When ZrSr6O8 (Fm-3m, #225) is calculated with HSE06, the calculated band gap is 5.30 eV.
We ran r2SCAN on Rh (rhodium) (no spin) and found that its volume is 13.7 Å³/atom. As measured, Rh (Fm-3m) has a volume of 13.75 Å³/atom (diffraction).
We ran r2SCAN on AlNbIr2 (P4/mmm, #123) and found that its net magnetic moment is 0.00 μB/atom.
When Hf5Sn2C3 (R-3m) is calculated with r2SCAN, the bulk modulus is 162 GPa.